{"compound": "In2Ba2O5", "space_group": "No. 123", "method": "DFT (LDA)", "frequency of the lowest Γ-point optical mode (negative values denote imaginary frequencies) [1/cm]": 52.58}
{"compound": "FeSc2Mg3", "space_group": "No. 123", "method": "DFT (r2SCAN)", "D(E) averaged from about 0.2 eV below to about 0.2 eV above EF [states/eV per atom]": 0.405}
{"compound": "PbRhHfLi", "space_group": "No. 216", "method": "BLYP", "formation energy [eV/atom]": -0.45}
{"compound": "BeRbCl3", "space_group": "No. 36", "system": "uniaxial [001] strain of +1.6%", "method": "DFT (r2SCAN)", "frequency of the lowest Γ-point optical mode (negative values denote imaginary frequencies) [1/cm]": 43.15, "mean high-frequency relative permittivity": 2.432, "orientationally averaged refractive index in the long-wavelength limit": 1.560}
{"compound": "Pt2Ru", "space_group": "No. 164", "method": "hybrid DFT (HSE06)", "D(E) averaged from about 0.2 eV below to about 0.2 eV above EF [states/eV per atom]": 0.941, "average Fermi velocity [10⁵ m/s]": 5.143}
{"compound": "CdHgZnTe3", "space_group": "Cm", "method": "PBEsol+D3(BJ)", "remark": "doubtful: it includes the strain energy of another functional's geometry", "formation energy [eV/atom]": -0.20}
{"compound": "ZnRb2O2", "space_group": "No. 72", "method": "DFT (r2SCAN)", "mean atomic volume [Å³ per atom]": 18.8, "observed": "ZnRb2O2 (P21/c): volume = 21.15 Å³/atom (diffraction)"}
{"compound": "Ag2MgSiS4", "space_group": "No. 121", "method": "r²SCAN+D3(BJ)", "mh* (harmonic average over directions) [m_0]": 1.148}
{"compound": "SnSi2Ge3", "space_group": "I-4m2", "method": "PET-OMat-S (machine-learned potential)", "frequency of the lowest Γ-point optical mode (negative values denote imaginary frequencies) [1/cm]": 62.47}
{"compound": "TaRh", "space_group": "P4/mmm", "method": "DFT (PBEsol)", "electron-phonon resistivity at 300 K [uOhm cm]": 12.6}
{"compound": "CsRbIn2O2", "space_group": "Cm", "method": "SOGGA", "conduction-band effective mass [m_0]": 0.42}
{"compound": "PdAu", "space_group": "No. 59", "system": "cell parameters taken from AuCu", "method": "vdW-DF3-opt1", "D(E) averaged from about 0.2 eV below to about 0.2 eV above EF [states/eV per atom]": 0.777, "average Fermi velocity [10⁵ m/s]": 4.006}
{"compound": "Ca3SiO", "space_group": "Imma", "system": "+1% biaxial strain in the (001) plane", "method": "hybrid DFT (HSE06)", "calculated direct gap Eg,dir [eV]": 0.578, "strain energy [meV atom⁻¹]": 1.879, "mean in-plane normal stress in the tension-positive convention [GPa]": 1.421, "observed": "unstrained Ca3SiO (Imma): band gap = 0.87 eV (powder, diffuse reflectance)"}
{"compound": "In4P2AsSb", "space_group": "P-42m", "method": "GFN1-xTB (tight binding)", "mean atomic volume [Å³ per atom]": 28.7}
{"compound": "Ni4PdCo", "space_group": "No. 156", "method": "DFT (r2SCAN)", "D(E) averaged from about 0.2 eV below to about 0.2 eV above EF [states/eV per atom]": 1.134, "spin polarization around the Fermi energy [%]": -72.93, "max. atomic spin moment ms [μB]": 2.018}
{"compound": "TiZr2Mg", "space_group": "No. 123", "method": "DFT (PBEsol)", "D(E) averaged from about 0.2 eV below to about 0.2 eV above EF [states/eV per atom]": 0.902, "average Fermi velocity [10⁵ m/s]": 2.784, "arithmetic mean of the Voigt and Reuss shear moduli [GPa]": 37.25, "Hill-averaged Young's modulus [GPa]": 96.40, "elastic stiffness coefficient c11 [GPa]": 155.2, "elastic stiffness coefficient c12 [GPa]": 32.05}
{"compound": "Al2Ga2AsSb3", "space_group": "No. 156", "system": "ε_biax = -1% in the (11-20) plane", "method": "PET-MAD-S 1.6 (machine-learned potential)", "mean atomic volume [Å³ per atom]": 27.4}
{"compound": "Ba2ScFeO6", "space_group": "Fm-3m", "method": "LC-ωPBE", "remark": "not the ground state; without LO-TO splitting", "highest optical phonon frequency at Γ [1/cm]": 755}
{"compound": "Zn6S3Se2Te", "space_group": "No. 156", "system": "ε_biax = -0.75% in the (0001) plane", "method": "DFT (r2SCAN)", "strain energy [meV atom⁻¹]": 1.069, "mean in-plane normal stress in the tension-positive convention [GPa]": -1.049}
{"compound": "Li2Cs3Cl5", "space_group": "No. 44", "system": "cell parameters taken from Cs3Li2Br5", "method": "DFT (r2SCAN)", "remark": "without LO-TO splitting", "highest optical phonon frequency at Γ [1/cm]": 368}
{"compound": "GaIn5AsP3Sb2", "space_group": "No. 1", "method": "DFT (LDA)", "calculated energy band gap [eV]": 0.00}
{"compound": "Sn2O3", "space_group": "C2/m", "system": "+2% biaxial strain in the (001) plane", "method": "r²SCAN+D3(BJ)", "unit-cell edge length a [Å]": 14.87, "unit-cell edge length b [Å]": 3.278, "unit-cell parameter c [Å]": 7.999, "crystallographic density Dx [g/cm^3]": 5.820, "average nearest-neighbour interatomic distance [Å]": 2.073, "smallest first-neighbour distance of oxygen [Å]": 2.036}
{"compound": "Al2TaC3", "space_group": "P-3m1", "method": "rev-vdW-DF2", "mean atomic volume [Å³ per atom]": 10.3}
{"compound": "CuRbS", "space_group": "No. 139", "system": "I4/mmm starting geometry", "method": "DFT (PBEsol)", "calculated direct gap Eg,dir [eV]": 1.674}
{"compound": "AlB2-type MgB2", "space_group": "No. 191", "method": "HSE03", "calculated energy band gap [eV]": 0.00, "observed": "band gap = 0 eV (a metal, no gap)"}
{"compound": "Al2Ru3Mo", "space_group": "No. 123", "method": "DFT (PBEsol)", "D(E) averaged from about 0.2 eV below to about 0.2 eV above EF [states/eV per atom]": 0.653, "arithmetic mean of the Voigt and Reuss shear moduli [GPa]": 109.8, "Hill-averaged Young's modulus [GPa]": 286.4, "elastic stiffness coefficient c11 [GPa]": 344.2, "elastic stiffness coefficient c12 [GPa]": 168.4, "elastic stiffness coefficient c13 [GPa]": 203.6}
{"compound": "C4Nb5Mo3", "space_group": "No. 8", "method": "DFT (PBEsol)", "mean atomic volume [Å³ per atom]": 13.2}
{"compound": "InCuNiHf", "space_group": "No. 216", "method": "hybrid DFT (HSE06)", "elastic stiffness coefficient c44 [GPa]": 87.24, "isotropic Poisson ratio (VRH)": 0.310, "polycrystalline longitudinal elastic wave velocity vl [km s⁻¹]": 4.513, "transverse acoustic velocity vT in polycrystalline form [km s⁻¹]": 2.370, "Debye temperature ΘD from the average sound velocity [K]": 315.3}
{"compound": "PoGa2Se4", "space_group": "No. 87", "method": "DFT (r2SCAN)", "remark": "without LO-TO splitting", "highest optical phonon frequency at Γ [1/cm]": 286}
{"compound": "ZnNiLa2Si2", "space_group": "No. 25", "method": "OFR2", "D(E) averaged from about 0.2 eV below to about 0.2 eV above EF [states/eV per atom]": 0.730}
{"compound": "ZrBaSi2O7", "space_group": "No. 5", "method": "DFT (PBEsol)", "εs": 13.6}
{"compound": "Ti3Zr3Ge2As", "space_group": "No. 189", "system": "biaxially strained by +2% in the (0001) plane, cell otherwise fixed", "method": "DFT (PBEsol)", "D(E) averaged from about 0.2 eV below to about 0.2 eV above EF [states/eV per atom]": 0.395, "strain energy [meV atom⁻¹]": 14.11, "mean in-plane normal stress in the tension-positive convention [GPa]": 6.221}